hybrid DFT (HSE06) run on hexagonal YCd2 [#191] finished: volume per atom = 24.7 Å³/atom [observed: YCd2 (P-3m1): volume 24.09 Å³/atom (diffraction)]
DFT-PBEsol run on Ni2GeO4 [Fd-3m] finished: largest atomic spin magnetic moment = 1.562 Bohr magnetons [observed: ordered moment 2.2 μB (cubic, for Ni, 4.2 K)]
B3LYP run on rhombohedral NiSnO3 [#148] finished: largest atomic spin magnetic moment = 1.729 Bohr magnetons
DFT (r2SCAN) run on orthorhombic AgCu5 [#65] finished: volume per atom = 12.4 Å³/atom
DFT-PBEsol run on TaNb3N4O4 [Cm] (remark: doubtful) finished: hole effective mass (harmonic mean over directions) = 1.226 m₀
r2SCAN+D3(BJ)-ATM run on tetragonal Sr2Au2MgO2Se2 [#139] finished: volume per atom = 18.1 Å³/atom
PET-MAD-S 1.6 (machine-learned potential) run on orthorhombic YCu3Al2 [#65] (remark: without LO-TO splitting) finished: highest-frequency Γ mode without LO–TO splitting = 425 1/cm
DFT (r2SCAN) run on Heusler TiCo2Al [Fm-3m] finished: frequency of the lowest Γ-point optical mode (negative values denote imaginary frequencies) = 237.1 1/cm
PET-MAD-S 1.6 (machine-learned potential) run on pyrite-type PtN2 finished: average lattice thermal conductivity at 300 K = 243.9 W/(m K), mean phonon thermal conductivity κph at 300 K, excluding phonon-isotope scattering = 267.0 W/(m K)
hybrid DFT (HSE06) run on CaPtGe [Imm2], at 1.5 GPa finished: computed energy gap = 0.00 eV
PET-OMAD-S (machine-learned potential) run on tetragonal Ga4As2BiP [#82] finished: aggregate shear-wave velocity VS = 2.413 km s⁻¹, elastic Debye temperature θD = 277.2 K
SCAN+rVV10 run on SrNi2Si [R-3m] finished: formation enthalpy = -0.49 eV/atom
WC run on trigonal Ca2Au3 [#164] finished: electronic density of states near the Fermi level (within about 0.2 eV) = 0.371 states/eV per atom, elastic stiffness coefficient c33 = 94.70 GPa
SCAN+rVV10 run on orthorhombic BaPbIn2N2 [#74] finished: electronic density of states near the Fermi level (within about 0.4 eV) = 0.292 states/eV per atom
DFT (r2SCAN) run on monoclinic SnPbCd2SeTe3 [#6] finished: formation enthalpy = -0.45 eV/atom
HSE06+D3 run on orthorhombic BS [#42] finished: volume per atom = 13.7 Å³/atom
DFT-PBEsol run on orthorhombic HfGaZn [#74] finished: longitudinal wave speed cL in a polycrystal = 4.726 km s⁻¹, aggregate shear-wave velocity VS = 2.798 km s⁻¹, elastic Debye temperature θD = 366.3 K
hybrid DFT (HSE06) run on trigonal HfV5 [#164] finished: formation enthalpy = 0.14 eV/atom
DFT (r2SCAN) run on KGaSnS4 [I-4] finished: computed direct gap Eg,dir = 2.934 eV [observed: KGaSnS4 (cubic, Pa-3): band gap 2.1 eV]
PET-OMAD-S (machine-learned potential) run on CrB-type ZrAl [#63] finished: bulk modulus = 103 GPa
rigid-ion Morse (force field) run on tetragonal SiGe3O8 [#81], +2.4% biaxial (001) strain at constant perpendicular cell length (remark: doubtful) finished: frequency of the lowest Γ-point optical mode (negative values denote imaginary frequencies) = 80.26 1/cm
PET-MAD-S 1.6 (machine-learned potential) run on orthorhombic TiTaMoAl [#47] finished: frequency of the lowest Γ-point optical mode (negative values denote imaginary frequencies) = 129.3 1/cm
r2SCAN+rVV10 run on rhombohedral LaLuS2 [#166] finished: formation enthalpy = -2.38 eV/atom
hybrid DFT (HSE06) run on rhombohedral Ge3N2 [#166] finished: electronic density of states near the Fermi level (within about 0.2 eV) = 0.206 states/eV per atom
DFT (r2SCAN) run on NaMoCl6 [R-3], +1% uniaxial strain along [0001] finished: length of lattice vector a = 6.328 Å, c lattice constant = 17.70 Å, density ρ = 2.691 g/cc, nearest-neighbor distance averaged over all atoms = 2.398 Å, d_min(Cl–first shell) = 2.337 Å, longest Cl–neighbour distance in the first coordination sphere = 2.337 Å
r2SCAN+SOC run on MgScPdZn [Imm2] finished: electronic density of states near the Fermi level (within about 0.4 eV) = 0.543 states/eV per atom
OFR2 run on monoclinic CrAs2 [#12], uniaxial strain ∥ [001]: +3% finished: electronic density of states near the Fermi level (within about 0.2 eV) = 0.351 states/eV per atom, energy relative to the unstrained structure = 8.606 meV per atom, uniaxial stress (tension positive) = 6.397 GPa
LAK run on A15 Mo3Sn finished: computed energy gap = 0.00 eV
MS2 run on cubic LiZrPdAl [#216] finished: volume per atom = 15.8 Å³/atom
DFT-PBEsol run on rhombohedral Ti2SnN [#166] finished: volume per atom = 14.3 Å³/atom
B1WC run on monoclinic In2BiSbS2 [#8] finished: computed energy gap = 1.43 eV
DFT-PBEsol run on tetragonal Sc5Co4Ni [#123] finished: volume per atom = 14.6 Å³/atom